BaCaNb2O6 in Amm2 | SevenNet-l3i5 (machine-learned potential) | lowest optical phonon at the zone centre (negative if imaginary): -64.33 cm⁻¹
LuO3Y in #156 | GW (G0W0@PBE) (remark: doubtful: the result may have an error that comes from the set-up or the analysis) | calculated band gap: 4.44 eV
zinc blende GaN | PET-OMAD-S (machine-learned potential) | volume: 11.4 Å³/atom [experiment: GaN (P63mc): volume 11.52 Å³/atom (diffraction)]
BiSbTe3 in #11 | PBE+D3(BJ) | density: 7.258 g/cm³ | mean distance to the nearest neighbour: 3.034 Å | lattice constant a: 7.501 Å | lattice constant b: 4.327 Å | lattice constant c: 10.36 Å | β of the conventional cell: 103.9 °